First-principles data

- xilingolite (Pb3Bi2S6): r2SCAN+rVV10 atomic volume 26.2 Å³/atom [expt.: Pb3Bi2S6 (Cmcm): volume = 25.89 Å³/atom (diffraction)]
- Ca2Cu3Si (#194): r²SCAN principal component of the electric field gradient at the calcium site -0.13 ×10²¹ V/m², electric field gradient asymmetry η at the calcium nucleus 0.00, unsigned quadrupole coupling constant (QCC) of Ca 0.130 MHz, highest nuclear quadrupole resonance frequency of calcium 0.028 MHz, principal component of the electric field gradient at the copper site -2.66 ×10²¹ V/m², electric field gradient asymmetry η at the copper nucleus 0.89
- Sc2Pt6B (#166): r²SCAN real part ε1 of the complex permittivity for 633 nm light 4.9, imaginary relative permittivity (2nk) at 633 nm 34
- SnN2I2 (#12): HSE calculated VBM–CBM gap 2.71 eV